Computed values

marcasite FeS2, uniaxial strain ε = -1.6% along [001]
functional: DFT-PBE
remark: without LO-TO splitting
highest-frequency Γ mode without LO–TO splitting: 465 cm⁻¹
experiment: unstrained FeS2 (Pnnm): highest zone-centre phonon 455 cm⁻¹ (Raman scattering)

L10 NiPt in P4/mmm
functional: DFT-PBEsol
remark: without LO-TO splitting
highest-frequency Γ mode without LO–TO splitting: 248 cm⁻¹

monoclinic Ga2Al2GeO8 in C2/m
functional: MACE-MPA-0+D3(BJ) (machine-learned potential)
remark: without LO-TO splitting
highest-frequency Γ mode without LO–TO splitting: 830 cm⁻¹

α-GeTe, P = 1.5 GPa
functional: MACE-MPA-0 (machine-learned potential)
remark: without LO-TO splitting
highest-frequency Γ mode without LO–TO splitting: 109 cm⁻¹
experiment: GeTe (R3m) at ambient pressure: highest zone-centre phonon 123 cm⁻¹ (Raman)